[MACE-MPA-0 (machine-learned potential)] NbSiC₂ [P4̄m2, #115] (remark: without LO-TO splitting): highest zone-center phonon frequency = 515 cm⁻¹
[PET-MAD-S 1.6 (machine-learned potential)] Ta₂MoN₃ [P6̄m2, #187] (remark: without LO-TO splitting): highest zone-center phonon frequency = 783 cm⁻¹
[DFT (PBEsol)] rock-salt CsF [Fm3̄m, #225] (remark: without LO-TO splitting): highest zone-center phonon frequency = 119 cm⁻¹ [expt.: CsF (Fm-3m): highest zone-centre phonon = 127 cm⁻¹ (film, far-infrared transmission)]
[DFT (PBEsol)] RbLaS₂ [R3̄m, #166] (remark: without LO-TO splitting): highest zone-center phonon frequency = 238 cm⁻¹
[DFT (PBEsol)] NbMoHfC [P6̄m2, #187] (remark: without LO-TO splitting): highest zone-center phonon frequency = 641 cm⁻¹
[DFT (PBEsol)] Nb₂Zr₂CN [P4mm, #99] (remark: without LO-TO splitting): highest zone-center phonon frequency = 563 cm⁻¹
[DFT-LDA] CaGe₂ [P3̄m1, #164] (remark: without LO-TO splitting): highest zone-center phonon frequency = 237 cm⁻¹
[DFT (PBEsol)] TaMoC₂ [P3̄m1, #164] (remark: without LO-TO splitting): highest zone-center phonon frequency = 670 cm⁻¹
[GFN1-xTB (tight binding)] 2H-Ag, (0001)-plane biaxial strain: -0.5% (remark: without LO-TO splitting): highest zone-center phonon frequency = 161 cm⁻¹
[DFT (PBEsol)] cubic perovskite CsCdF₃ (remark: without LO-TO splitting): highest zone-center phonon frequency = 381 cm⁻¹
[SevenNet-0 (machine-learned potential)] cubic ReO₃, under 20 GPa pressure (remark: without LO-TO splitting): highest zone-center phonon frequency = 741 cm⁻¹
[DFT (PBEsol)] TiWGe [R3m, #160] (remark: without LO-TO splitting): highest zone-center phonon frequency = 283 cm⁻¹